DFT results

monoclinic B₃PAsSb (space group Cm) by DFT-PBEsol → volume 14.2 Å³/atom
chalcopyrite CuInS2 (space group I-42d) by SOGGA → volume 20.5 Å³/atom [experiment: volume 21.04 Å³/atom (diffraction)]
GeSi3 (space group P-4m2), at 0.5 GPa by DFT (LDA) → volume 20.2 Å³/atom
tetragonal Na₂HgTe₂ (space group I4/mmm) by N12 → volume 36.6 Å³/atom
tetragonal Ca₈Cu₃Ag (space group P422) by PET-MAD-S 1.6 (machine-learned potential) → volume 29.3 Å³/atom
orthorhombic FeCoNiPt (space group Pmmm) by DFT-HSE06 → volume 12.9 Å³/atom
monoclinic Na₂Pb₂S₃ (space group C2/m), -0.75% [001] uniaxial strain by r2SCAN+rVV10+SOC → volume 27.8 Å³/atom
orthorhombic Li₂InCl₃ (space group Immm) by DFT-HSE06 → volume 22.7 Å³/atom
tetragonal GaP (space group I4mm) by OFR2 → volume 17.7 Å³/atom [experiment: GaP (F-43m): volume 20.24 Å³/atom (diffraction)]
KTlTeSe4 (space group Cm), +1.6% biaxial strain in the (001) plane by PET-OMat-S (machine-learned potential) → volume 31.9 Å³/atom
cubic Cs₂PtF₆ (space group Fm3̄m) by DFT-r2SCAN → volume 20.3 Å³/atom
trigonal Na₃ClBr₂ (space group P3̄m1), under 0.5 GPa by DFT-PBEsol → volume 24.1 Å³/atom
orthorhombic MgSnO₃ (space group Cmcm) by r2SCAN-L → volume 10.9 Å³/atom
tetragonal Cu₆TaVSe₈ (space group P4̄m2) by DFT-HSE06 → volume 23.2 Å³/atom
B2NAs (space group P-4m2), -0.8% uniaxial strain along [001] by DFT-PBEsol → volume 9.4 Å³/atom
orthorhombic LaLuCo₂Si₂ (space group Imma) by HISS → volume 18.4 Å³/atom
Ti2Ru2CN (space group Imm2) by DFT-PBEsol → volume 11.6 Å³/atom
CsRhSe2 (space group R-3m) by revTPSS → volume 25.3 Å³/atom
monoclinic YNbSe₄ (space group C2/c), +2% (010) biaxial strain by DFT-PBEsol → volume 24.4 Å³/atom
ZrO2 (space group P42/nmc) by AM05 → volume 11.1 Å³/atom [experiment: volume 11.16 Å³/atom (diffraction)]
AuAg2 (space group C2/m) by r2SCAN+D3(BJ)+SOC → volume 16.9 Å³/atom
trigonal NiAuSn₂ (space group P3̄m1) by DFT-PBEsol → volume 19.2 Å³/atom
SnSi7 (space group Pmm2), at 1.5 GPa by PET-OMat-S (machine-learned potential) → volume 21.6 Å³/atom
monoclinic CaN₂Cl₂ (space group C2/m), +2.4% (001) biaxial strain by vdW-DF3-opt2 → volume 25.8 Å³/atom